Computed values

* HfPdAuGa in F-43m: MACE-MPA-0 (machine-learned potential) volume 17.3 Å³/atom
* B3PAsSb in P3m1: PET-MAD-S 1.6 (machine-learned potential) volume 14.4 Å³/atom
* Ga2ZnRu in P4/mmm: PET-OMAD-S (machine-learned potential) (remark: doubtful: it relaxed to a cell whose proportions differ from the given one's by over 8%) volume 13.7 Å³/atom
* MgSb4O8 in P-1: r²SCAN+D3(BJ)-ATM volume 14.2 Å³/atom
* Mg2HgZnTe4 in Pmm2: LDA volume 31.1 Å³/atom
* chalcopyrite ZnSiP2 in I-42d, +1.5% biaxial strain in the (001) plane: r2SCAN volume 19.2 Å³/atom
* SrAg5 in F-43m, at 2 GPa: OFR2 volume 19.7 Å³/atom; vs expt.: SrAg5 (P6/mmm) at ambient pressure: volume = 21.47 Å³/atom (diffraction)
* rock-salt cadmium sulfide, (111) biaxial strain, ε = +3%: r2SCAN volume 21.0 Å³/atom; vs expt.: unstrained CdS (F-43m): volume = 24.81 Å³/atom (diffraction)
* SnAu2Sr2 in C2/m: r2SCAN volume 27.4 Å³/atom
* zinc-blende SiGe in F-43m, +1.5% biaxial strain in the (111) plane: r2SCAN volume 21.8 Å³/atom
* Pt5Li in C2/m: PBEsol volume 14.5 Å³/atom
* Ga2Cu2ScY in P-3m1, P = 6 GPa: vdW-DF3-opt1 volume 16.3 Å³/atom